First-principles data

[GGA-PBE] Cd5SSe2Te2 (space group R3m), Sb substituting for Te (site 1 of 2), 16.7% Sb: a-axis lattice constant = 4.442 angstrom, length of lattice vector c = 55.12 angstrom, mean dopant–neighbour distance over the 4 closest atoms = 2.775 angstrom, relative change in volume per atom = -0.300 %
[GGA-PBEsol] Al2CS (space group #156), Ga at the Al position (GaAl) (4-fold site), 1 out of 18: a-axis lattice constant = 3.439 angstrom, length of lattice vector c = 6.033 angstrom, relative change in volume per atom = 0.221 %
[GGA-PBE] Pt3Ni5Si8 (space group #6): a-axis lattice constant = 5.334 angstrom, b = 3.468 angstrom, length of lattice vector c = 11.64 angstrom, conventional unit-cell parameter β = 90.07 degrees
[rev-vdW-DF2] Pt3TeS3Se2 (space group #8): a-axis lattice constant = 11.74 angstrom, b = 3.742 angstrom, length of lattice vector c = 8.127 angstrom
[r²SCAN] half-Heusler ThPtSn, La at the Th position (LaTh), 1 out of 8: a-axis lattice constant = 6.803 angstrom, mean dopant–neighbour distance over the 4 closest atoms = 3.030 angstrom, relative change in volume per atom = 0.246 %
[r²SCAN] MgTiO3 (space group #12): a-axis lattice constant = 11.17 angstrom, b = 2.948 angstrom, length of lattice vector c = 6.554 angstrom
[GGA-PBE] β-Li3PO4: a-axis lattice constant = 6.148 angstrom, b = 5.275 angstrom, length of lattice vector c = 4.898 angstrom [measured: a = 6.13, c = 4.87 Å (powder X-ray diffraction, on the paper's own axes)]
[GGA-PBE] Ga2AlN2P (space group #156): a-axis lattice constant = 3.399 angstrom, length of lattice vector c = 16.90 angstrom
[GGA-PBE] trirutile Fe2TeO6 (remark: not the ground state): a-axis lattice constant = 4.676 angstrom, length of lattice vector c = 8.961 angstrom [measured: a = 4.601, c = 9.087 Å (diffraction)]
[r²SCAN] Bi2O2Se (space group #139): a-axis lattice constant = 3.897 angstrom, length of lattice vector c = 12.29 angstrom, mass density = 9.416 g/cm³, nearest-neighbor distance averaged over all atoms = 2.516 angstrom, shortest nearest-neighbor distance = 2.321 angstrom [measured: a = 3.88, c = 12.16 Å (tetragonal layered)]
[GGA-PBE] ordered Ba0.5Sr0.5TiO3 (space group #123): a-axis lattice constant = 3.983 angstrom, length of lattice vector c = 7.963 angstrom
[GGA-PBE] fcc Co: a-axis lattice constant = 3.514 angstrom [measured: a = 3.54 Å (γ, fcc, high-temperature phase)]
[GGA-PBE] DyCoSi (space group #62): a-axis lattice constant = 6.944 angstrom, b = 4.209 angstrom, length of lattice vector c = 6.739 angstrom, mass density = 8.414 g/cm³, nearest-neighbor distance averaged over all atoms = 2.509 angstrom, shortest nearest-neighbor distance = 2.348 angstrom [measured: a = 6.866, b = 4.158, c = 7.086 Å (single crystal, single-crystal X-ray diffraction, on the paper's own axes)]
[r²SCAN] ZnAg3 (space group #194), Cu at the Zn position (CuZn), dopant: Cu, 25%: a-axis lattice constant = 5.671 angstrom, length of lattice vector c = 4.694 angstrom, mean dopant–neighbour distance over the 12 closest atoms = 2.836 angstrom, relative change in volume per atom = -0.885 %
[GGA-PBE] PbBi (space group #123): a-axis lattice constant = 3.537 angstrom, length of lattice vector c = 5.148 angstrom, mass density = 10.73 g/cm³, nearest-neighbor distance averaged over all atoms = 3.537 angstrom, shortest nearest-neighbor distance = 3.537 angstrom
[r²SCAN] ordered Ge0.125Si0.875C (space group #160), N at the C position (NC) (site 2 of 8), dopant: N, 12.5%: a-axis lattice constant = 3.095 angstrom, length of lattice vector c = 60.50 angstrom, mean dopant–neighbour distance over the 4 closest atoms = 1.917 angstrom, relative change in volume per atom = -0.664 %
[PBE+D3(BJ)] TiSnS4 (space group #8): a-axis lattice constant = 23.42 angstrom, b = 3.519 angstrom, length of lattice vector c = 6.241 angstrom, mass density = 3.948 g/cm³, nearest-neighbor distance averaged over all atoms = 2.463 angstrom, conventional unit-cell parameter β = 105.3 degrees
[r²SCAN] Al3BAs4 (space group #160), Ga at the Al position (GaAl) (site 3 of 3), 1 out of 12: a-axis lattice constant = 3.868 angstrom, length of lattice vector c = 38.28 angstrom, mean dopant–neighbour distance over the 4 closest atoms = 2.421 angstrom, relative change in volume per atom = -0.067 %
[GGA-PBE] Y2O3 (space group #167), Ti at the Y position (TiY), 1 out of 12: a-axis lattice constant = 5.762 angstrom, length of lattice vector c = 15.01 angstrom, mean dopant–neighbour distance over the 6 closest atoms = 2.132 angstrom, relative change in volume per atom = -2.584 %
[GGA-PBE] ordered In0.5Al0.5N (space group #8): a-axis lattice constant = 12.23 angstrom, b = 3.334 angstrom, length of lattice vector c = 5.827 angstrom, mass density = 5.362 g/cm³, nearest-neighbor distance averaged over all atoms = 1.974 angstrom, average bond length from In to its 4 closest atoms = 2.154 angstrom
[GGA-PBEsol] In2AlPAs2 (space group #8): a-axis lattice constant = 7.182 angstrom, b = 12.48 angstrom, length of lattice vector c = 4.140 angstrom, mass density = 4.793 g/cm³, nearest-neighbor distance averaged over all atoms = 2.474 angstrom, average bond length from In to its 4 closest atoms = 2.600 angstrom
[r²SCAN] beta-HGaO2 (space group Pmn21): a-axis lattice constant = 2.967 angstrom, b = 4.337 angstrom, length of lattice vector c = 4.907 angstrom
[GGA-PBEsol] Na4CuPdF8 (space group P-1): a-axis lattice constant = 3.328 angstrom, b = 5.803 angstrom, length of lattice vector c = 9.316 angstrom
[GGA-PBEsol] ScCu2InO4 (space group #164), Sn at the In position (SnIn), biaxial ε∥ = -1% on (0001), doping level 1/4: a-axis lattice constant = 3.220 angstrom, length of lattice vector c = 11.54 angstrom, mean dopant–neighbour distance over the 6 closest atoms = 2.115 angstrom, relative change in volume per atom = 0.532 %